First-principles data

formula & symmetry & theory & V/N [Å³ per atom] & expt. \\
\hline
orthorhombic PbSiO4 & Cmmm, orthorhombic & r2SCAN meta-GGA & 10.7 & - \\
zinc-blende ZnO & - & CHGNet 0.3.0 (machine-learned potential) & 12.4 & ZnO (P63mc): volume = 11.90 Å³/atom (298 K, diffraction) \\